DFT results

- RuNb14Ta in P4/mmm, No. 123: r2SCAN meta-GGA bulk modulus 185 GPa
- Zr2TaGa2 in P4/mbm: r2SCAN meta-GGA number of 4p electrons per gallium atom in filled states 2.4, normalized first moment of the occupied Ga 4p projected density of states about E_F -2.22 eV
- ThInTlCl6 in P-31c, No. 163: r²SCAN+rVV10 conduction-band effective mass 15.00 m₀
- RbCsSiSe3 in C2/m, No. 12: HSE06 hybrid DFT calculated smallest valence-to-conduction band separation at the same k-point 3.21 eV, calculated band gap including spin-orbit coupling 3.06 eV
- TbNaSi2O6 in P-1, No. 2: r2SCAN meta-GGA hole effective mass along the a axis 1.4 m₀, hole mass m_h at 12° off the b-axis 25 m₀
- Ba2LaAg3O6 in P4/mmm: r2SCAN meta-GGA mean atoms-in-molecules (AIM) basin volume for Ag 20.2 Å^3, mean atoms-in-molecules (AIM) basin volume for Ba 26.3 Å^3, mean atoms-in-molecules (AIM) basin volume for La 17.4 Å^3, mean atoms-in-molecules (AIM) basin volume for O 13.5 Å^3
- C13H16N2O4 in P-1: r²SCAN+rVV10 volume per atom 8.9 Å³ per atom
- CrTi3V2P6O24 in R3, No. 146: r²SCAN+U hull distance 8 meV per atom, ρ 3.29 g cm⁻³
- CsPdCl3 in Ibam: r²SCAN+rVV10 formation energy per atom -1.39 eV/atom
- TaBiCa2O6 in Cmc2_1, No. 36: HSE06 hybrid DFT calculated smallest valence-to-conduction band separation at the same k-point 4.37 eV, calculated band gap including spin-orbit coupling 3.93 eV, calculated minimum vertical band gap in the presence of SOC 3.95 eV
- In2RuY in Cmcm, No. 63: r2SCAN meta-GGA minimum ruthenium–indium bond distance d_min 2.77 Å, minimum yttrium–ruthenium bond distance d_min 2.92 Å
- Sc4Y5 in P6_3/mcm, No. 193: r2SCAN meta-GGA average interband contribution to Im(ε) in the 800–2500 nm range 30
- Rh6ZrU in P4/mmm, No. 123: r2SCAN meta-GGA absorption cross section per unit volume of a small sphere in water from 400 to 700 nm 8.7 μm²/μm³, absorption cross section per unit volume of a small sphere in water from 700 to 1350 nm 3.8 μm²/μm³
- BaMg4Ag2Au in R-3m: r2SCAN meta-GGA energy width ΔE of the hyperbolic window 0.00 eV, average interband contribution to Im(ε) in the 800–2500 nm range 39
- Re2Pm5O12 in C2/m, No. 12: r²SCAN shifted to the HSE06 gap refractive index at 589 nm for light polarized at 35° to b 2.14, index of refraction at 589 nm for light polarized 20° from the c-axis 2.17, n(589 nm) at 33° from the a axis 2.31
- orthorhombic rubidium ferrite: r²SCAN+U volume per atom 16.8 Å³ per atom [experimental value: volume 16.86 Å³/atom (298 K, diffraction)]
- Sc3MgS4 in I4/mmm, No. 139: r2SCAN meta-GGA reflectance trough wavelength 440 nm, minimum reflectance of the dip 3 %
- lanthanum dititanate in Cmc2_1, No. 36: r2SCAN meta-GGA shear modulus 71.0 GPa, modulus of elasticity in tension 182 GPa, Poisson's ratio 0.28, ρ 5.78 g cm⁻³, bulk modulus of elasticity 132 GPa, A^U 0.99 [experimental value: La2Ti2O7 (P21): density 5.6 g/cm³]
- Nb2Ba2TeO10 in Pbca, No. 61: r2SCAN meta-GGA minimum niobium–oxygen bond distance d_min 1.79 Å, minimum tellurium–oxygen bond distance d_min 1.89 Å, minimum barium–oxygen bond distance d_min 2.76 Å
- ReAg3Br8 in C222, No. 21: r²SCAN+rVV10 magnitude of the Re spin magnetic moment with spin-orbit coupling 1.74 μ_B
- Mn3GeCl8 in R-3m, No. 166: r²SCAN+U+rVV10 average Bader charge of Mn 1.45 e, average Bader charge of Ge 1.17 e, average Bader charge of Cl -0.69 e
- SrGaO4B in Pccn, No. 56: r²SCAN shifted to the HSE06 gap photon energy at which the direct absorption coefficient reaches 1 μm⁻¹ 6.25 eV, calculated absorption threshold measured from the band-gap energy 0.52 eV, photon energy at which the direct absorption coefficient reaches 10 μm⁻¹ 6.91 eV, direct optical absorption coefficient α at λ = 589 nm 0.00 per μm, ideal solar conversion efficiency of a 0.5 micron thick PV cell without phonon-assisted absorption 0.0 %
- chromium(II) chloride in P2_1/c, No. 14: r²SCAN+U minimum chromium–chlorine bond distance d_min 2.39 Å
- Ca(BC4N4)2·3H2O in P-1, No. 2: r²SCAN+rVV10 shifted to the HSE06 gap photon energy at which the direct absorption coefficient reaches 1 μm⁻¹ 7.38 eV, calculated absorption threshold measured from the band-gap energy 0.08 eV, photon energy at which the direct absorption coefficient reaches 10 μm⁻¹ 8.15 eV, direct optical absorption coefficient α at λ = 589 nm 0.00 per μm, ideal solar conversion efficiency of a 0.5 micron thick PV cell without phonon-assisted absorption 0.0 %